First-principles data

[DFT (r2SCAN)] rhombohedral Cu8Y (R-3m, No. 166): formation energy = -0.12 eV/atom
[DFT (r2SCAN)] monoclinic Sr12O11 (P2/m, No. 10): formation energy = -2.77 eV/atom
[r2SCAN+U+rVV10] Ni(NO3)2 (C2/c): formation energy = -0.53 eV/atom [experiment: Ni(NO3)2 (phase not stated): formation enthalpy = -99.2 kcal/mol (298 K)]
[DFT (r2SCAN)] hexagonal Ti2Hf5RbN8 (P-6m2, No. 187): formation energy = -1.71 eV/atom
[r2SCAN+rVV10] rhombohedral PrNaTe2 (R-3m, No. 166): formation energy = -1.58 eV/atom
[r2SCAN+rVV10] trigonal Cr3Al7Te14 (P-3, No. 147): formation energy = -0.47 eV/atom
[hybrid DFT (HSE06)] triclinic Hf16PtZn15O48 (P1, No. 1): formation energy = -2.68 eV/atom
[DFT (r2SCAN)] triclinic Al15Co16B (P-1, No. 2): formation energy = -0.47 eV/atom
[DFT (r2SCAN)] Be2SbI (I-42d): formation energy = -0.04 eV/atom
[DFT (r2SCAN)] orthorhombic Gd3SbO7 (Cmcm, No. 63): formation energy = -3.16 eV/atom
[DFT (r2SCAN)] orthorhombic GaNiCe (Pnma, No. 62): formation energy = -0.58 eV/atom
[DFT (r2SCAN)] CsCl-type PdHf: formation energy = -0.60 eV/atom [experiment: PdHf (Cmcm): formation enthalpy = -134.8 kJ/mol (high-temperature mixing calorimetry at 1400 K)]
[r2SCAN+rVV10] epsilon-SnCu3 (Pmmn, No. 59): formation energy = 0.01 eV/atom [experiment: formation enthalpy = -32.8 kJ/mol (orthorhombic Cu3Ti type)]
[DFT (r2SCAN)] orthorhombic WSc2O6 (Pbcn, No. 60): formation energy = -3.21 eV/atom
[DFT (r2SCAN)] orthorhombic AlMgLi (Fddd, No. 70): formation energy = -0.01 eV/atom
[DFT (r2SCAN)] monoclinic SrO2·8H2O (P2/c, No. 13): formation energy = -1.16 eV/atom [experiment: SrO2(H2O)8 (P4/mcc): formation enthalpy = -722.6 kcal/mol (298 K)]